Computed values

AlIn3P2AsSb in Pmm2 was studied in PET-OMat-S (machine-learned potential), where its Voigt–Reuss–Hill shear modulus equals 28.60 GPa, its Young's modulus (Voigt–Reuss–Hill average) equals 72.71 GPa, its Γ-point frequency of the computational cell's topmost phonon branch equals 371.4 cm-1, its excess enthalpy over a mechanical mixture of Pmm2 In₄P₂AsSb and Pmm2 Al₄P₂AsSb equals 7.423 meV/atom, its ν_VRH equals 0.271 and its theoretical Vickers hardness (Hv, empirical model) equals 4.319 GPa.
GaAl₄P₅ in Imm2, #44 was studied in MACE-MPA-0+D3(BJ) (machine-learned potential), where its Voigt–Reuss–Hill shear modulus equals 43.02 GPa, its Young's modulus (Voigt–Reuss–Hill average) equals 112.6 GPa, its ν_VRH equals 0.309, its theoretical Vickers hardness (Hv, empirical model) equals 6.496 GPa, its polycrystalline longitudinal sound velocity equals 7.538 km s⁻¹ and its isotropic aggregate VS equals 3.964 km s⁻¹.
Experiment gives BAs (F-43m) a shear modulus of 128 GPa (cubic), a Young's modulus of 388 GPa (cubic, single crystal), a C11 of 285 GPa (cubic, single crystal, 298 K), a C12 of 79.5 GPa (zinc blende, single crystal, from C11 and literature bulk modulus), a C44 of 173 GPa (single crystal, 295 K, picosecond interferometry) and a Poisson's ratio of 0.22 (cubic). Within DFT (LDA), cubic BAs is found to have a Voigt–Reuss–Hill shear modulus of 135.4 GPa, a Young's modulus (Voigt–Reuss–Hill average) of 309.1 GPa, a C11 of 288.9 GPa, a C12 of 70.77 GPa, a C44 of 156.5 GPa and a ν_VRH of 0.141.
Hf₂ZrW₃N₆ in P6̄, #174 was studied in PET-OMat-S (machine-learned potential), where its Voigt–Reuss–Hill shear modulus equals 145.7 GPa, its Young's modulus (Voigt–Reuss–Hill average) equals 371.9 GPa, its C11 equals 447.1 GPa, its C12 equals 217.4 GPa, its C13 equals 150.5 GPa and its C33 equals 569.9 GPa.
Within DFT (PBEsol), ScInGeSiO₇ in P1, #1 is found to have a Voigt–Reuss–Hill shear modulus of 55.19 GPa, a Young's modulus (Voigt–Reuss–Hill average) of 146.8 GPa, a Γ-point frequency of the computational cell's topmost phonon branch of 1059 cm-1, an excess enthalpy over a mechanical mixture of Cm In₂GeSiO₇ and Cm Sc₂GeSiO₇ of 2.443 meV/atom, a ν_VRH of 0.330 and a polycrystalline longitudinal sound velocity of 6.878 km s⁻¹.
Hg2TeSe in P-4m2 was studied in PET-OMAD-S (machine-learned potential), where its Voigt–Reuss–Hill shear modulus equals 12.22 GPa, its Young's modulus (Voigt–Reuss–Hill average) equals 33.63 GPa, its excess enthalpy over a mechanical mixture of F4̄3m HgTe and F4̄3m HgSe equals 9.088 meV/atom, its ν_VRH equals 0.375, its polycrystalline longitudinal sound velocity equals 2.775 km s⁻¹ and its isotropic aggregate VS equals 1.240 km s⁻¹.
Sc4ZrTi2O12 in R-3 was studied in SevenNet-0+D3(BJ) (machine-learned potential), where its Voigt–Reuss–Hill shear modulus equals 83.65 GPa, its Young's modulus (Voigt–Reuss–Hill average) equals 216.8 GPa, its C11 equals 328.7 GPa, its C12 equals 160.4 GPa, its C13 equals 130.0 GPa and its C33 equals 185.7 GPa.
Zn₂SeTe in P3m1, #156 was studied in PET-MAD-S 1.6+D3(BJ) (machine-learned potential), where its Voigt–Reuss–Hill shear modulus equals 26.09 GPa, its Young's modulus (Voigt–Reuss–Hill average) equals 67.68 GPa, its C11 equals 91.38 GPa, its C12 equals 39.36 GPa, its C13 equals 32.01 GPa and its C33 equals 111.0 GPa.
Within SevenNet-0 (machine-learned potential), Pb3Sn3S3Te2Se in Cm is found to have a Voigt–Reuss–Hill shear modulus of 10.27 GPa, a Young's modulus (Voigt–Reuss–Hill average) of 27.67 GPa, a Γ-point frequency of the computational cell's topmost phonon branch of 167.4 cm-1, an excess enthalpy over a mechanical mixture of R3m PbSnSSe and R3m PbSnSTe of 2.248 meV/atom, a ν_VRH of 0.347 and a polycrystalline longitudinal sound velocity of 2.565 km s⁻¹.
Experimentally, Se (P3121) has a shear modulus of 9 GPa. Experimentally, Se (amorphous) has a Young's modulus of 10.3 GPa (293 K) and a Poisson's ratio of 0.33. Within MACE-MPA-0 (machine-learned potential), simple cubic Se is found to have a Voigt–Reuss–Hill shear modulus of 14.36 GPa, a Young's modulus (Voigt–Reuss–Hill average) of 40.26 GPa, a C11 of 96.56 GPa, a C12 of 53.73 GPa, a C44 of 10.94 GPa and a ν_VRH of 0.401.
antiperovskite Sr₃SnO in Pm3̄m, #221 was studied in PBE+D3(BJ) (remark: doubtful), where its Voigt–Reuss–Hill shear modulus equals 39.13 GPa, its Young's modulus (Voigt–Reuss–Hill average) equals 92.52 GPa, its C11 equals 95.13 GPa, its C12 equals 25.22 GPa, its C44 equals 42.19 GPa and its ν_VRH equals 0.182.
InAlO3 in R-3c was studied in SevenNet-l3i5 (machine-learned potential), where its Voigt–Reuss–Hill shear modulus equals 60.89 GPa, its Young's modulus (Voigt–Reuss–Hill average) equals 163.3 GPa, its C11 equals 290.0 GPa, its C12 equals 224.1 GPa, its C13 equals 69.58 GPa and its C33 equals 270.8 GPa.
Within PET-OMAD-S (machine-learned potential), TiMoN2 in P-6m2 is found to have a Voigt–Reuss–Hill shear modulus of 194.0 GPa, a Young's modulus (Voigt–Reuss–Hill average) of 478.1 GPa, a C11 of 548.0 GPa, a C12 of 160.5 GPa, a C13 of 156.0 GPa and a C33 of 641.6 GPa.
Within PET-OMat-S (machine-learned potential), HfTiV2O8 in Immm is found to have a Voigt–Reuss–Hill shear modulus of 106.4 GPa, a Young's modulus (Voigt–Reuss–Hill average) of 273.6 GPa and a ν_VRH of 0.286.
Within Stillinger-Weber (force field), Cd₃ZnTe₃Se in R3m, #160 is found to have a Voigt–Reuss–Hill shear modulus of 22.15 GPa, a Young's modulus (Voigt–Reuss–Hill average) of 57.56 GPa, a Γ-point frequency of the computational cell's topmost phonon branch of 278.2 cm-1, an excess enthalpy over a mechanical mixture of P4̄3m Cd₃ZnTe₄ and P4̄3m Cd₃ZnSe₄ of 10.15 meV/atom, a ν_VRH of 0.299 and a polycrystalline longitudinal sound velocity of 3.649 km s⁻¹.
Within DFT (r2SCAN), In₆AsP₂Sb₃ in P31m, #157 (remark: doubtful: the k-mesh, or the interpolation on it, may be too coarse) is found to have a Voigt–Reuss–Hill shear modulus of 22.02 GPa, a Young's modulus (Voigt–Reuss–Hill average) of 57.79 GPa, a ν_VRH of 0.312, a theoretical Vickers hardness (Hv, empirical model) of 3.325 GPa, a polycrystalline longitudinal sound velocity of 3.881 km s⁻¹ and an isotropic aggregate VS of 2.029 km s⁻¹.
Within SevenNet-0 (machine-learned potential), YScSiO5 in C2 is found to have a Voigt–Reuss–Hill shear modulus of 58.98 GPa, a Young's modulus (Voigt–Reuss–Hill average) of 152.0 GPa and a ν_VRH of 0.289.
As measured, Sb2Te3 (R-3m) has a shear modulus of 18 GPa (polycrystal, 300 K, resonant ultrasound) and a Young's modulus of 45 GPa (polycrystal, 300 K, resonant ultrasound). Sb₂Te₃ in Pnma, #62 was studied in MACE-MPA-0+D3(BJ) (machine-learned potential), where its Voigt–Reuss–Hill shear modulus equals 9.33 GPa, its Young's modulus (Voigt–Reuss–Hill average) equals 24.79 GPa and its ν_VRH equals 0.329.
Within PET-OMat-S (machine-learned potential), Mn₄S₅O₃ in Pm, #6 (remark: not the ground state) is found to have a Voigt–Reuss–Hill shear modulus of 21.51 GPa, a Young's modulus (Voigt–Reuss–Hill average) of 55.68 GPa, a Γ-point frequency of the computational cell's topmost phonon branch of 531.0 cm-1, a ν_VRH of 0.294, a polycrystalline longitudinal sound velocity of 4.491 km s⁻¹ and an isotropic aggregate VS of 2.424 km s⁻¹.
MgCo₃O₄ in C2/m, #12 was studied in rigid-ion Morse (force field) (remark: not the ground state), where its Voigt–Reuss–Hill shear modulus equals 95.84 GPa and its Young's modulus (Voigt–Reuss–Hill average) equals 240.0 GPa.
Ag₂InGaTe₄ in I4̄, #82 was studied in DFT (PBEsol), where its Voigt–Reuss–Hill shear modulus equals 16.13 GPa, its Young's modulus (Voigt–Reuss–Hill average) equals 43.40 GPa, its excess enthalpy over a mechanical mixture of I4̄2d AgInTe₂ and I4̄2d AgGaTe₂ equals 1.619 meV/atom, its ν_VRH equals 0.345, its polycrystalline longitudinal sound velocity equals 3.367 km s⁻¹ and its isotropic aggregate VS equals 1.637 km s⁻¹.
Within MACE-MPA-0 (machine-learned potential), Ge₂SnSiO₈ in P1, #1 is found to have a Voigt–Reuss–Hill shear modulus of 22.66 GPa, a Young's modulus (Voigt–Reuss–Hill average) of 47.52 GPa, a Γ-point frequency of the computational cell's topmost phonon branch of 993.9 cm-1 and an excess enthalpy over a mechanical mixture of P21 GeSiO₄ and P21 GeSnO₄ of 5.167 meV/atom.
Within WC, antiperovskite Sr₃PbO in Pm3̄m, #221 (remark: doubtful) is found to have a Voigt–Reuss–Hill shear modulus of 36.92 GPa, a Young's modulus (Voigt–Reuss–Hill average) of 88.07 GPa, a C11 of 89.26 GPa, a C12 of 27.08 GPa, a C44 of 41.40 GPa and a ν_VRH of 0.193.
Zn5CdS2Se4 in R3 was studied in Stillinger-Weber (force field), where its Voigt–Reuss–Hill shear modulus equals 34.26 GPa, its Young's modulus (Voigt–Reuss–Hill average) equals 89.52 GPa, its C11 equals 127.6 GPa, its C12 equals 57.60 GPa, its C13 equals 49.23 GPa and its C33 equals 126.6 GPa.
Within DFT (PBE), Sn₂Ge₃SeTe₄ in Cm, #8 is found to have a Voigt–Reuss–Hill shear modulus of 17.85 GPa, a Young's modulus (Voigt–Reuss–Hill average) of 44.35 GPa, a ν_VRH of 0.243, a polycrystalline longitudinal sound velocity of 3.029 km s⁻¹, an isotropic aggregate VS of 1.766 km s⁻¹ and a θD from elastic constants of 187.0 K.
Ta₄NbC₅ in R3̄m, #166 was studied in PET-MAD-S 1.6 (machine-learned potential), where its Voigt–Reuss–Hill shear modulus equals 135.8 GPa, its Young's modulus (Voigt–Reuss–Hill average) equals 344.3 GPa, its C11 equals 421.3 GPa, its C12 equals 131.8 GPa, its C13 equals 189.3 GPa and its C33 equals 358.0 GPa.
In₃Al₃P₃SbAs₂ in P31m, #157 was studied in PET-OMat-S (machine-learned potential), where its Voigt–Reuss–Hill shear modulus equals 30.65 GPa, its Young's modulus (Voigt–Reuss–Hill average) equals 78.09 GPa, its Γ-point frequency of the computational cell's topmost phonon branch equals 348.8 cm-1 and its excess enthalpy over a mechanical mixture of P3m1 InAlPAs and P3m1 InAlPSb equals 1.688 meV/atom.
Al₃GaSbAs₃ in R3m, #160 was studied in MACE-MPA-0+D3(BJ) (machine-learned potential), where its Voigt–Reuss–Hill shear modulus equals 31.24 GPa, its Young's modulus (Voigt–Reuss–Hill average) equals 82.33 GPa, its Γ-point frequency of the computational cell's topmost phonon branch equals 336.8 cm-1, its excess enthalpy over a mechanical mixture of P4̄3m Al₄SbAs₃ and P4̄3m Ga₄SbAs₃ equals -2.693 meV/atom, its ν_VRH equals 0.318 and its theoretical Vickers hardness (Hv, empirical model) equals 4.717 GPa.
Ti3MoN2 in Imm2 was studied in PET-MAD-S 1.6 (machine-learned potential), where its Voigt–Reuss–Hill shear modulus equals 104.2 GPa and its Young's modulus (Voigt–Reuss–Hill average) equals 267.4 GPa.
In₂Ga₂S₃Te in Cm, #8 was studied in PET-OMAD-S+D3(BJ) (machine-learned potential), where its Voigt–Reuss–Hill shear modulus equals 15.11 GPa and its Young's modulus (Voigt–Reuss–Hill average) equals 38.87 GPa.
Cd₈SeS₃Te₄ in P3m1, #156 was studied in SevenNet-0 (machine-learned potential), where its Voigt–Reuss–Hill shear modulus equals 9.84 GPa, its Young's modulus (Voigt–Reuss–Hill average) equals 27.15 GPa, its C11 equals 49.76 GPa, its C12 equals 32.33 GPa, its C13 equals 28.76 GPa and its C33 equals 60.82 GPa.
In the lab, CdTe (F-43m) shows a shear modulus of 14.2 GPa, a Young's modulus of 38.4 GPa, a C11 of 53.8 GPa (single crystal, 300 K), a C12 of 37.4 GPa (293 K), a C44 of 20.4 GPa (cubic) and a Poisson's ratio of 0.4. Within AM05, zinc blende CdTe in F4̄3m, #216 is found to have a Voigt–Reuss–Hill shear modulus of 14.44 GPa, a Young's modulus (Voigt–Reuss–Hill average) of 38.54 GPa, a C11 of 50.50 GPa, a C12 of 32.83 GPa, a C44 of 20.08 GPa and a ν_VRH of 0.334.